Computed values

When the (11-20) surface of rhombohedral FrCrSe2 (R3m, #160) (7.7 Å slab) is calculated with HSE, the maximum site-projected spin moment is 3.339 μB.
When B-site Al (Al_B) in trigonal Hf4In2BN (P-3m1, #164) (substituted fraction x = 1/4) is calculated with BEEF-vdW, the density of states within about 0.4 eV of the Fermi energy is 0.453 states/eV per atom.
We ran N12 on the (001) surface of MoGaO3 (C2/c) (7.8 Å film) (remark: not the ground state) and found that its net magnetic moment μ is 0.27 μB per atom.
We ran LDA on a neutral Y-on-Sb antisite defect (Y_Sb) in monoclinic YPb2SbO6 (C2/m, #12) (40 atoms per supercell) (remark: doubtful: the moment doesn't fit the electron count, so bands are partly filled on this k-mesh) and found that its total magnetization of the cell is 1.51 μB and its maximum site-projected spin moment is 0.183 μB.
We ran GGA-PBEsol on the (100) surface of BaAg2InSn (Imm2) (9.4 Å film) and found that its surface formation energy is 0.71 J m-2.
When the (10-11) surface of rhombohedral Pd2AuSi4 (R-3m, #166) (10.0 Å slab) is calculated with LDA, the electron work function is 5.00 eV.
When the (101) surface of tetragonal Ta2Ru3Al (P4/mmm, #123) (11.8 Å slab) is calculated with r²SCAN+SOC (remark: doubtful: it includes the strain energy of another functional's geometry), the surface formation energy is 3.03 J m-2.
When hexagonal Y2Fe3Al (P6_3/mmc, #194) is calculated with r²SCAN, the a-axis length is 5.296 angstrom, the c is 8.756 angstrom, the ρ_calc is 5.814 g/cm3, the nearest-neighbor distance averaged over all atoms is 2.757 angstrom and the closest atom–atom distance is 2.543 angstrom.
When monoclinic OsRuP4 (P2/m, #10) is calculated with r²SCAN, the enthalpy of formation is -0.65 eV/atom.
We ran PET-OMat-S (machine-learned potential) on TiMnIrGe (F-43m) and found that its polycrystalline shear modulus in the Voigt-Reuss-Hill approximation is 104.7 GPa, its modulus of elasticity (Hill average) is 269.2 GPa, its C11 is 357.7 GPa, its C12 is 135.4 GPa, its C44 is 100.6 GPa and its νH is 0.286.
When the (101) surface of Ti4VGe3 (I4/mcm) (11.1 Å film) is calculated with HSE, the density of states within about 0.2 eV of the Fermi energy is 0.464 states/eV per atom.
We ran LDA on Sb substituting for Sn in PbSnTe2 (Amm2) (1 in 6) (remark: doubtful: it includes the strain energy of another functional's geometry) and found that its energy of substitution is 0.46 eV.
We ran HSE on Y-site Sc (Sc_Y) in trigonal YNiIn (P31m, #157) (substituted fraction x = 1/9) and found that its density of states within about 0.4 eV of the Fermi energy is 0.522 states/eV per atom.
When a neutral Ti vacancy defect (Vac_Ti) (site 1 of 3) in tetragonal Ti5MoCo4 (P4/mmm, #123) (40 atoms per supercell) is calculated with GGA-PBEsol, the density of states within about 0.4 eV of the Fermi energy is 0.964 states/eV per atom.
When the (010) surface of monoclinic Cu2HgGeS3Se (Cm, #8) (11.7 Å slab) is calculated with GGA-PBEsol, the surface formation energy is 0.54 J m-2.
We ran evGW0@r²SCAN on cubic ZrSe2 (Fd-3m, #227) and found that its calculated VBM–CBM gap is 0.74 eV. As measured, ZrSe2 (P-3m1) has a band gap of 1.18 eV.
When monoclinic In3Al4P2As5 (Cm, #8) is calculated with r²SCAN, the transverse wave speed cT in a polycrystalline solid is 3.004 km s⁻¹ and the Debye characteristic temperature from elastic data is 343.2 K.
When Si-site In (In_Si) in orthorhombic Nb4SiC2 (Cmcm, #63) (substituted fraction x = 1/6) is calculated with HSE, the energy of substitution is 2.33 eV.
We ran HSE on the (100) surface of Hf5CN4 (C2/m) (4.6 Å film) and found that its calculated VBM–CBM gap is 0.00 eV.
We ran LDA on tetragonal Ga2SiSe (I-42d, #122) and found that its calculated smallest direct gap is 0.798 eV.
When the (010) surface of monoclinic Ti2V2C3 (C2/m, #12) (7.5 Å slab) is calculated with LDA, the electron work function is 3.68 eV.
When the (100) surface of orthorhombic Pd6CuAl2 (Fmmm, #69) (8.0 Å slab) is calculated with PET-OMAD-S (machine-learned potential), the surface formation energy is 1.70 J m-2.
When tetragonal CsLiMnTe2 (I-4m2, #119) is calculated with r²SCAN (remark: not the ground state), the a-axis length is 4.600 angstrom and the c is 15.65 angstrom.
When a (010) surface slab of CaO3 (t ≈ 9 Å, outermost O atoms replaced with S) is calculated with HSE12s, the calculated smallest direct gap is 4.133 eV.